At the HSE06@PBE level, TeSO6 (space group R-3) (at 1.5 GPa) shows a calculated smallest direct gap of 2.998 eV.
According to PBE+D3(BJ), Ba2AgSb (space group #225) ((110) biaxial strain, ε = +0.5%) has a calculated smallest direct gap of 0.553 eV.
According to PBE0@PBE, Mo2Se3Te (space group #156) ((0001) biaxial strain, ε = -0.5%) has a calculated smallest direct gap of 2.426 eV. When Mo2Se3Te (alloy, P63/mmc) is measured, the optical gap is 1.42 eV (1 layer, photoluminescence peak).
At the GW (G0W0@PBE) level, 1T-SnSe2 ((0001) plane strained biaxially by +2.4%, remaining dimensions unchanged) shows a calculated smallest direct gap of 0.899 eV. When unstrained SnSe2 (CdI2 type (C6), P-3m1) is measured, the smallest direct gap is 1.62 eV (direct transition, optical absorption).
At the PBE+D3(BJ) level, BiSbS3 (space group #160) shows a calculated smallest direct gap of 0.388 eV.
According to DFT (PBEsol), Al4As3Sb (space group Pmm2) has a calculated smallest direct gap of 0.776 eV.
According to DFT (PBE), TaMnCoAl (space group #216) ([110] axis strained uniaxially by +0.75%) (remark: doubtful: the gap is so narrow that the bands may be crossed or inverted) has a calculated smallest direct gap of 0.113 eV.
According to r2SCAN meta-GGA, WMoO6 (space group #99) (at 3 gigapascals) has a calculated smallest direct gap of 0.393 eV.
At the HSE06@PBE level, SnGeSi2O8 (space group #71) shows a calculated smallest direct gap of 4.405 eV.
At the r2SCAN+D4 level, low quartz (SiO2) ((0001) biaxial strain, ε = +2.4%) shows a calculated smallest direct gap of 6.811 eV. Measurements on unstrained SiO2 (P42/mnm) find an optical gap of 8.75 eV (single crystal, 290 K, optical absorption threshold).
At the HSE06@PBE level, an atomically thin sheet of CdTeMoO6 (in-plane ε_xx = ε_yy = +0.5%) shows a calculated smallest direct gap of 4.926 eV.
At the r2SCAN+D3(BJ) level, CdPTe3 (space group #12) shows a calculated smallest direct gap of 0.792 eV.